DFT results

* A-site-ordered perovskite CCTO: r2SCAN shifted to the HSE06 gap refractive index at long wavelengths 2.35, electronic permittivity 5.53, refractive index at 589 nm 2.45, Abbe number 17, onset of direct absorption at 1 per μm 3.56 eV, computed onset above band gap 0.33 eV; vs experimental value: electronic permittivity = 6.5 (perovskite-derived cubic, single crystal, infrared reflectivity fit); CaCu3Ti4O12 (Im-3): refractive index = 2.85 (film, at 532 nm)